Calculated properties

Within PBEsol, WAlO4 in C2/m (+2% biaxial strain in the (001) plane, other dimensions held) is found to have a mean in-plane stress, positive in tension of 10.91 GPa.
Within PBEsol, BaSrHf3O8 in Cm (remark: without LO-TO splitting) is found to have a highest zone-center phonon frequency of 650 cm⁻¹.
CsZnSbBr6 in P312 was studied in SCAN+rVV10, where its volume equals 37.9 Å³ per atom.
Within LDA, GeSe in P3m1 (remark: doubtful: it relaxed to a cell whose proportions differ from the given one's by over 8%) is found to have a volume of 23.1 Å³ per atom. In experiments on GeSe (Pnma), the volume is 22.57 Å³/atom (diffraction).
Within LDA, BiRhBr6 in C2 is found to have a mean electron effective mass of 0.94 electron masses.
SrPdZn3 in I4mm was studied in PBEsol, where its bulk modulus equals 65 GPa.
RbHS in Cmcm (external pressure of 6 GPa) was studied in r2SCAN+D3(BJ)-ATM (remark: without LO-TO splitting), where its highest zone-center phonon frequency equals 2738 cm⁻¹.
hexagonal PdTe (under uniaxial strain of -1.5% in the [0001] direction) was studied in PBEsol, where its lowest optical phonon at the zone centre (negative if imaginary) equals 71.01 cm⁻¹.
Sc2GeS4 in R-3m was studied in HSE06+D3(BJ) (remark: without LO-TO splitting), where its highest zone-center phonon frequency equals 400 cm⁻¹.
PbSi4C5 in I-4 was studied in PET-OMAD-S+D3(BJ) (machine-learned potential) (remark: without LO-TO splitting), where its highest zone-center phonon frequency equals 831 cm⁻¹.
Within PBEsol, CaS3 in Aea2 (remark: doubtful) is found to have a mean electronic relative permittivity of 6.906 and a long-wavelength refractive index (mean over directions) of 2.628.
Within HSE06+D3, AgNCO in P21/m (-3% uniaxial strain along [100]) is found to have a volume of 15.7 Å³ per atom. In experiments on unstrained AgNCO (P21/m), the volume is 14.89 Å³/atom (diffraction).